Calculated properties

## AuCu$_2$PdSn$_4$ [#10], 1 + 1 superlattice
GGA-PBE results
density of states within about 0.4 eV of the Fermi energy: 0.385 states/eV per atom

## PbSiGe2 [P3m1]
PET-OMAD-S (machine-learned potential) results
volume: 26.1 Å³ per atom

## HgZnS2 [P3m1]
PET-MAD-S 1.6+D3(BJ) (machine-learned potential) results
C44: 16.37 GPa
highest Gamma-point phonon wavenumber of the calculated cell: 331.2 cm-1

## zinc-blende Si$_{0.5}$Ge$_{0.5}$, 1 + 1 superlattice
GFN1-xTB (tight binding) results
volume: 23.1 Å³ per atom

## La$_2$MgO$_4$ [#139]
GGA-PBEsol results
ΔH$_f$: -3.27 eV per atom

## Al$_2$GaIn$_3$Sb$_6$ [#115]
GGA-PBEsol results
ΔH$_f$: -0.08 eV per atom

## ordered Mg$_{0.25}$Zn$_{0.25}$Cd$_{0.5}$Se [#6], 1 + 1 superlattice
GGA-PBE results
average distance between Mg and its 4 nearest neighbours: 2.615 angstrom
average distance between Zn and its 4 nearest neighbours: 2.526 angstrom

## CoFe$_2$Mn [#47]
vdW-DF-cx results
ΔH$_f$: 0.05 eV per atom

## Cl$_2$Co, 2D sheet
DFT-LDA results
vacuum work function: 6.24 eV

## N$_3$Sc$_2$Y [#164]
GGA-PBE results
a-axis lattice constant: 3.287 angstrom
c lattice constant: 8.045 angstrom
calculated density: 4.870 g/cm3
mean nearest-neighbor separation: 2.309 angstrom
average distance between Y and its 6 nearest neighbours: 2.388 angstrom

## ordered MgCu$_2$Sn$_{0.5}$Si$_{0.5}$ [#187], 1 + 1 superlattice
MACE-MPA-0 (machine-learned potential) results
ΔH$_f$: -0.06 eV per atom

## CoGeLa$_2$MnSi [#6], 2 + 2 superlattice
BLYP results
max. atomic spin moment m$_s$: 2.184 μ_B

## Co$_2$FeMnNi$_2$Pt$_2$ [#99], 1 + 1 superlattice
GGA-PBE results
calculated energy band gap: 0.00 eV

## MoTe$_2$, 2D sheet
PBE+D3(BJ) results
a-axis lattice constant: 3.502 angstrom
mean nearest-neighbor separation: 2.719 angstrom
geometric thickness (center to center of the outermost atoms): 3.637 angstrom

## ordered Zn$_{0.5}$Cd$_{0.5}$Se$_{0.5}$Te$_{0.5}$ [#115], 4 + 4 superlattice
PBE+D3(BJ) results
remark: doubtful: the cell isn't fully relaxed
hole effective mass m$_h$* harmonically averaged over directions: 0.163 m0

## NbPdSi$_3$Ti$_2$V [#47], 2 + 2 superlattice
GGA-PBEsol results
volume: 14.1 Å³ per atom

## MoNbS$_2$Se$_2$ [#6], 2 + 2 superlattice
r2SCAN+D3(BJ) results
volume: 19.6 Å³ per atom

## MoSSe, sheet, two layers, turned 180°, S over a hollow
PBE+D3(BJ) results
remark: doubtful
IP: 4.48 eV

## FeCoB2 [Pmn21]
GGA-PBE results
volume: 7.9 Å³ per atom

## Ga3AlN2SbP [Pm], 2 + 2 superlattice
GGA-PBEsol results
volume: 17.1 Å³ per atom

## CoFePd [#156]
GGA-PBEsol results
magnetization M: 1.55 μB/atom

## C, 2D sheet, two layers, parallel, C over a hollow
rev-vdW-DF2 results
a-axis lattice constant: 2.465 angstrom
mean nearest-neighbor separation: 1.423 angstrom
geometric thickness (center to center of the outermost atoms): 3.353 angstrom
interlayer separation d (center to center): 3.353 angstrom

## Sn3Si [P-4m2]
GGA-PBE results
calculated energy band gap: 0.00 eV

## MnP-type PdSi [Pnma]
PET-OMAD-S (machine-learned potential) results
volume: 14.5 Å³ per atom
lab value: volume 14.65 Å³/atom (diffraction)